compound & space group & case & functional & remark & result & lab value \\
\hline
Al2In3P3As2 & #160 & at p = 2 GPa & GGA-PBEsol & - & volume 24 Å³/atom & - \\
TaNb4N5 & R-3m & at 6 GPa & r²SCAN & - & volume 11 Å³/atom & - \\
Al3Ru2 & #139 & - & OFR2 & - & volume 13 Å³/atom & - \\
RuLiC2O6 & #148 & - & r²SCAN & - & energy of formation -1.5 eV/atom & - \\
Sn5S2SeTe2 & #166 & under biaxial strain of +1.6% in the (0001) plane, other dimensions fixed & GGA-PBEsol & - & energy relative to the unstrained cell 5.005 meV/atom; mean in-plane stress, positive in tension 1.837 GPa & - \\
BaYFe2O5 & P4/mmm & - & r²SCAN & not the ground state & volume 13 Å³/atom & volume 12.94 Å³/atom (diffraction) \\
VGaMn3Se8 & #160 & +0.5% biaxial strain parallel to (0001) & r²SCAN & doubtful & net moment 0.5 μB/atom & - \\
CuInCsSe2 & #67 & - & LDA+SOC & - & density of states within about 0.2 eV of the Fermi level 0.595 states/eV per atom & - \\
MnHgSeTe & #156 & - & HSE & doubtful: it includes the strain energy of another functional's geometry & energy of formation -0.5 eV/atom & - \\
Cs3O4F & I4/mmm & at 2 GPa & r²SCAN & - & density of states within about 0.2 eV of the Fermi level 1.376 states/eV per atom & - \\
Pt3YB2 & #191 & - & GGA-PBEsol & - & bulk modulus 229 GPa & - \\
Zr3SSe2Te3 & #156 & - & rMS-RPBEl & - & density of states within about 0.2 eV of the Fermi level 0.201 states/eV per atom & - \\
VHfSe2Te2 & #8 & - & HSE06+D3(BJ) & - & net moment 0.3 μB/atom & - \\
CaGeSe2 & #227 & - & mBJ & - & calculated band gap 2.3 eV & - \\
Cd2SrK2Te4 & #12 & under biaxial strain of -2.4% in the (010) plane, other dimensions fixed & r²SCAN & doubtful & hole mass (harmonic mean over directions) 0.637 m_e & - \\
FeAl3Ba2O8 & #143 & - & GGA-PBEsol & doubtful & hole mass (harmonic mean over directions) 2.580 m_e & - \\
HgPb5Se6 & #12 & +0.75% biaxial strain parallel to (001) & GFN1-xTB (tight binding) & - & energy relative to the unstrained cell 0.787 meV/atom; mean in-plane stress, positive in tension 0.668 GPa & - \\
Bi4Sc2O9 & #12 & - & MACE-MPA-0 (machine-learned potential) & - & bulk modulus 64 GPa & - \\
Ti5Co4W & #123 & - & SevenNet-0 (machine-learned potential) & without LO-TO splitting & top optical phonon 244 cm-1 & - \\
NiHfSr2O6 & #123 & - & MS0 & - & net moment 0.0 μB/atom & - \\
RhNiP & P4/nmm & - & HSEsol & - & density of states within about 0.2 eV of the Fermi level 0.083 states/eV per atom & - \\
BaMgAg2Al & F222 & F222 order & N12 & doubtful: it includes the strain energy of another functional's geometry & energy of formation -0.1 eV/atom & - \\
ZrAlAgSe4 & #82 & - & PET-OMAD-S (machine-learned potential) & - & energy of formation -0.7 eV/atom & - \\
CuNa5N2 & #139 & - & LDA & - & density of states within about 0.2 eV of the Fermi level 0.388 states/eV per atom & - \\
Fe8ZrHf3 & #160 & - & GGA-PBEsol & - & volume 14 Å³/atom & - \\
CoVSi & #189 & - & GGA-PBEsol & - & density of states within about 0.2 eV of the Fermi level 1.115 states/eV per atom; largest spin moment on one atom 0.001 μB; spin polarisation near the Fermi level -4.56 % & - \\
VHf2S2Se4 & #164 & uniaxial strain ε = +1.6% along [0001] & LDA & - & density of states within about 0.2 eV of the Fermi level 0.250 states/eV per atom; spin polarisation near the Fermi level 66.24 %; largest spin moment on one atom 1.115 μB & - \\
Al2Ir2FeMnHf2 & #115 & - & HSE & doubtful: the run may have ended in a false, metastable or unconverged electronic or spin state & net moment 0.1 μB/atom & - \\
Al3SbAs2 & #164 & - & GGA-PBEsol & - & lowest optical phonon at the zone centre (negative if imaginary) 71.43 cm⁻¹ & - \\
CuCaAs & #187 & - & GGA-PBEsol & without LO-TO splitting & top optical phonon 246 cm-1 & - \\
Ti2RuNiBi2 & I-42d & +0.8% biaxial strain in the (001) plane & r²SCAN & - & hole mass (harmonic mean over directions) 0.645 m_e; energy relative to the unstrained cell 1.683 meV/atom; mean in-plane stress, positive in tension 1.728 GPa & - \\
CoRu3WSi5 & #99 & -1.2% biaxial strain parallel to (001) & GGA-PBEsol & - & density of states within about 0.2 eV of the Fermi level 0.472 states/eV per atom; energy relative to the unstrained cell 5.182 meV/atom; mean in-plane stress, positive in tension -5.636 GPa & - \\